First-principles data

## MoPt4W (space group P4/mmm), uniaxial [001] strain of +2.4%
EAM (force field) results
lowest optical phonon at the zone centre (negative if imaginary): 43.94 cm⁻¹

## NaSe2Tl (space group R-3m)
BEEF-vdW results
volume: 26.8 Å³ per atom

## RhO2F6 (space group P-1), at 8 GPa
r2SCAN+D3(BJ) results
largest spin moment on one atom: 1.202 μB

## AlAs3Ga3P (space group Amm2), under biaxial strain of +1.5% in the (001) plane
HSE results
lowest optical phonon at the zone centre (negative if imaginary): 67.48 cm⁻¹

## Al3CuNi2 (space group Cmmm), at 20 GPa
HISS results
density of states within about 0.2 eV of the Fermi level: 0.179 states/eV per atom

## CoCuS2 (space group P21/m)
r²SCAN results
volume: 16.0 Å³ per atom

## Pb4S2SeSn2Te3 (space group C2)
GGA-PBEsol results
remark: doubtful: it relaxed to a cell whose proportions differ from the given one's by over 8%
highest zone-centre vibration of the computed cell: 166.7 cm⁻¹
energy of mixing from Pb2SnSSe2 and Pb2SnSTe2 in the Imm2 structure: 7.985 meV/atom

## InLuNb2O8 (space group Cm)
r²SCAN results
static permittivity: 24.8

## BaBi2CaI2O4 (space group Amm2), (001) in-plane biaxial strain of +3%, no out-of-plane cell relaxation
GGA-PBEsol results
energy relative to the unstrained cell: 16.01 meV/atom
mean in-plane stress, positive in tension: 3.508 GPa

## Ge4SiSn7 (space group P3m1)
PBEsol+D3(BJ) results
remark: doubtful: it includes the strain energy of another functional's geometry
energy of formation: 0.09 eV per atom

## AsLaO3 (space group R3m)
HSE results
mean electron mass: 0.89 electron masses

## BaO6Ta2 (space group P-31m)
GGA-PBEsol results
elastic Debye temperature: 310.3 K

## Pd3Si (space group Pm-3m)
OFR2 results
volume: 14.0 Å³ per atom

## AsGaGeS (space group P3m1)
r2SCANh results
calculated smallest direct gap: 1.614 eV

## CsAuZnTe2 (space group Cmme)
HSE results
transverse speed of sound in a polycrystal: 0.927 km/s
elastic Debye temperature: 94.03 K

## NaTe (space group P-1)
r²SCAN results
remark: doubtful: two programs disagree under PBEsol
mean electronic relative permittivity: 8.071
long-wavelength refractive index (mean over directions): 2.841

## Br3K2Na (space group I4/mmm)
TM results
calculated band gap: 4.35 eV

## Li2SiS3 (space group Cmc21)
GGA-PBEsol results
calculated smallest direct gap: 3.137 eV

## PdPtSe4 (space group P21/c)
r2SCAN+rVV10 results
lowest optical phonon at the zone centre (negative if imaginary): 11.93 cm⁻¹

## Yb2ScInO (space group P4/mmm)
r²SCAN results
density: 8.581 g/cm³
mean distance to the nearest neighbour: 2.504 Å
lattice constant a: 4.726 Å
lattice constant c: 4.522 Å
mean distance from the Yb site to its 2 nearest neighbours: 2.363 Å

## AlN2Sc (space group P-4m2)
WC results
volume: 12.3 Å³ per atom

## BaGaPRh2 (space group Fmm2)
GGA-PBEsol results
density of states within about 0.4 eV of the Fermi level: 0.305 states/eV per atom
highest zone-centre vibration of the computed cell: 378.5 cm⁻¹

## HfTiVN3 (space group Imm2)
GGA-PBEsol results
bulk modulus: 288 GPa

## Cu2Se (space group C2/m)
r2SCAN+D3(BJ) results
density of states within about 0.2 eV of the Fermi level: 0.144 states/eV per atom

## CTi2 (space group P-3m1)
GGA-PBEsol results
density of states within about 0.2 eV of the Fermi level: 0.759 states/eV per atom
mean Fermi velocity: 2.461 10⁵ m/s
Drude plasma energy (mean over directions): 3.369 eV
Drude plasma energy (in the basal plane): 3.732 eV
Drude plasma energy (along c): 2.489 eV
resistivity times mean free path, ρλ (mean over directions): 14.29 10⁻¹⁶ Ω m²

## BrCl3KPdTl (space group Pm)
rVV10 results
mean electron mass: 0.80 electron masses

## FO4Rb3S (space group P-43m)
r²SCAN results
remark: doubtful
hole mass (harmonic mean over directions): 3.964 m_e

## tetradymite-type Bi2Se2Te
r2SCAN+D4 results
volume: 31.1 Å³ per atom
measured: volume 29.43 Å³/atom (diffraction)

## AuPSr2 (space group Fm-3m)
LDA results
remark: doubtful
static permittivity: 43.3

## GeN2Na2 (space group I4/mmm), (100) in-plane biaxial strain of +1.5%, no out-of-plane cell relaxation
CHGNet 0.3.0 (machine-learned potential) results
energy relative to the unstrained cell: 2.225 meV/atom
mean in-plane stress, positive in tension: 1.557 GPa

## Al5As4P (space group Imm2)
LDA results
remark: doubtful: it includes the strain energy of another functional's geometry
energy of formation: -0.49 eV per atom

## FeB2 (space group P6/mmm)
rVV10 results
calculated band gap: 0.00 eV